DFT results

tetragonal MgPd4Zn4 (I4/mmm) by PET-OMat-S (machine-learned potential) → bulk modulus 115 GPa
L21 TiFe2Ga, biaxially strained by -1.5% in the (001) plane by r2SCAN (remark: doubtful: the cells may differ in a second way, such as a distortion that only some of them made, so their differences needn't come from the stated change) → density of states within about 0.2 eV of the Fermi level 0.744 states/eV per atom
tetragonal Ti4MnAu3 (P4/mmm), at the lattice parameters of Ti4MnCu3 by PBEsol → density of states within about 0.2 eV of the Fermi level 1.053 states/eV per atom, spin polarisation near the Fermi level 0.18 %, largest spin moment on one atom 0.057 μB
rhombohedral In2ScB2N5 (R3m) by AM05 → calculated band gap 0.97 eV
rhombohedral C3H12GaN (R3m), under an applied pressure of 8 GPa by PET-MAD-S 1.6+D3(BJ) (machine-learned potential) → volume 6.8 Å³ per atom [experiment: C3H12GaN (R3m) at ambient pressure: volume 9.78 Å³/atom (150 K, diffraction)]
hexagonal W3MoSe8 (P-6m2) by GFN1-xTB (tight binding) → volume 19.0 Å³ per atom
CsNa2VO4 (I-42m) by RPA@r2SCAN → formation energy -2.28 eV per atom
tetragonal Ni5Al4Ge (P4/mmm) by MACE-MPA-0 (machine-learned potential) → elastic constant C44 80.70 GPa, Poisson's ratio (Hill average) 0.356, longitudinal speed of sound in a polycrystal 5.949 km/s, transverse speed of sound in a polycrystal 2.816 km/s, elastic Debye temperature 410.7 K
cubic Ag2HfSeO6 (Fm-3m), at the lattice parameters of Ag2HfTeO6 by HSE06 → calculated band gap 2.41 eV
Cr2AuSe4 (Fd-3m), spins up-up-down-down by HSE06 → largest spin moment on one atom 2.867 μB, energy relative to the parallel start 101.1 meV per Cr atom
Zr2V2C3N (R-3m), on the lattice of Ti2V2C3N by r2SCAN → mean distance to the nearest neighbour 2.088 Å, mean distance from the Zr site to its 6 nearest neighbours 2.180 Å
monoclinic Sb4SSe5 (C2/m), biaxially strained by -1.2% in the (001) plane by r2SCAN → volume 28.7 Å³ per atom
monoclinic Au3I2ClBr6 (C2/m) by LDA (remark: doubtful: it includes the strain energy of another functional's geometry) → formation energy -0.27 eV per atom
carbon dioxide-III by rVV10 (remark: doubtful: two programs disagree under rVV10) → volume 14.0 Å³ per atom [experiment: CO2 (Pa-3): volume 14.82 Å³/atom (150 K, diffraction)]
Co3Ni3GeSi5 (Pmm2) by PET-OMat-S (machine-learned potential) → volume 11.7 Å³ per atom
hexagonal BaIrGa2 (P63/mmc) by BEEF-vdW (remark: doubtful: it includes the strain energy of another functional's geometry) → formation energy -0.49 eV per atom
trigonal Ta2Sn2S7Se (P3m1) by TM → density of states within about 0.4 eV of the Fermi level 0.311 states/eV per atom
BaZrPd2Sb2 (P-3m1), +1.5% biaxial strain in the (0001) plane by r2SCAN → calculated band gap 0.00 eV
triclinic C16H12N2O8PtS4 (P-1), under an applied pressure of 2 GPa by r2SCAN+D3(BJ) → mean electron effective mass 1.16 electron masses
monoclinic LaPdPtGe2 (C2) by MACE-MPA-0 (machine-learned potential) (remark: doubtful: it relaxed to a cell whose proportions differ from the given one's by over 8%) → bulk modulus 96 GPa
CaMgSn2Al (I-4m2), on the lattice of CaMgGa2Al by PBEsol → density of states within about 0.2 eV of the Fermi level 0.385 states/eV per atom
In4AlP4Sb (Imm2) by GAM → shear modulus (Hill average) 33.11 GPa, Young's modulus (Hill average) 82.72 GPa, Poisson's ratio (Hill average) 0.249, Vickers hardness (empirical estimate) 5.000 GPa, longitudinal speed of sound in a polycrystal 4.690 km/s
hexagonal Zr6CrAs2 (P-62m) by MS2 → density of states within about 0.2 eV of the Fermi level 0.847 states/eV per atom
tetragonal ScNbRuIn (P4mm), +0.8% [100] uniaxial strain by mTASK → density of states within about 0.2 eV of the Fermi level 0.683 states/eV per atom, mean Fermi velocity 2.698 10⁵ m/s
cubic KAc2OsSe6 (Fm-3m) by SevenNet-0 (machine-learned potential) → formation energy -0.76 eV per atom
MgLi2SiSe4 (I-42m) by PET-MAD-S 1.6 (machine-learned potential) → formation energy -1.13 eV per atom
monoclinic HfZr3Se12 (Cm), +3% [010] uniaxial strain by rVV10 → volume 25.1 Å³ per atom
monoclinic Pb3Hg3SeTe5 (Cm) by PBEsol → calculated band gap 0.49 eV
rhombohedral cadmium selenide (R3m) by r2SCAN → calculated smallest direct gap 1.054 eV [experiment: CdSe (hexagonal, P63mc): band gap 1.74 eV]
Pt5ZnAl2 (Cmmm), on the lattice of Ni5ZnAl2 by r2SCAN → density of states within about 0.2 eV of the Fermi level 0.114 states/eV per atom
tetragonal La2Mn3ZnSi4 (P-4m2), FM spin arrangement by r2SCAN → calculated band gap 0.00 eV
tetragonal Mg3CdN2O (P4/mmm) by PBEsol → elastic constant C44 43.16 GPa, Poisson's ratio (Hill average) 0.282, longitudinal speed of sound in a polycrystal 6.576 km/s, transverse speed of sound in a polycrystal 3.626 km/s, elastic Debye temperature 528.8 K